First-principles data

Formula	Space group	System	measured	Functional	Remark	Result
zinc tin trioxide (ZnSnO3)	C2/m, No. 12	(001)-oriented surface, 11.8 Å thick	-	PBEsol	-	ionization energy 7.79 eV
Sc2InN3	C2/m	-	-	r²SCAN+D3(BJ)	doubtful: it includes the strain energy of another functional's geometry	energy of formation -1.48 eV/atom
InBr3	C2/m	sheet, 2 layers	-	PBE+D3(BJ)	-	theoretical band gap 2.70 eV
FeNi2 (110) surface	Pmmm, No. 47	6.0 Å thick	-	PBEsol	-	theoretical band gap 0.00 eV
ordered Mg0.25Cd0.75S0.25Se0.75	R3m, No. 160	-	-	SevenNet-l3i5 (machine-learned potential)	-	elastic constant C44 13.72 GPa; Poisson's ratio (Hill average) 0.348; longitudinal speed of sound in a polycrystal 3.824 km/s; transverse speed of sound in a polycrystal 1.846 km/s; elastic Debye temperature 202.8 K
α-germanium(II) selenide	Pnma, No. 62	2D form, layer count 2	GeSe (Pnma): electron affinity = 4.27 eV (ionisation energy less the band gap)	PBE	-	electron affinity 3.52 eV
GeSi3H	-	sheet, with Br for the outermost H	-	PBE	-	ionization energy 5.25 eV
Ta3SiC4	P-43m	-	-	PBEsol	-	density of states within about 0.4 eV of the Fermi level 0.541 states/eV per atom
TaWSi4	Cmmm, No. 65	-	-	PBEsol	-	volume 13.9 Å³/atom
ZrSiC2	P3m1, No. 156	-	-	PBEsol	-	lattice constant a 3.316 Å; lattice constant c 11.06 Å; density 4.520 g/cm³; mean distance to the nearest neighbour 1.980 Å; shortest distance between two atoms 1.851 Å
Sr2CrO4Cl	Pbcm, No. 57	Br substituting for Cl, 1/4 substitution	-	r2SCAN	doubtful: it includes the strain energy of another functional's geometry	substitution energy 0.43 eV
BiAsSeTe2	R3m, No. 160	2D form, layer count 2	-	HSE06@PBE	-	theoretical band gap 0.63 eV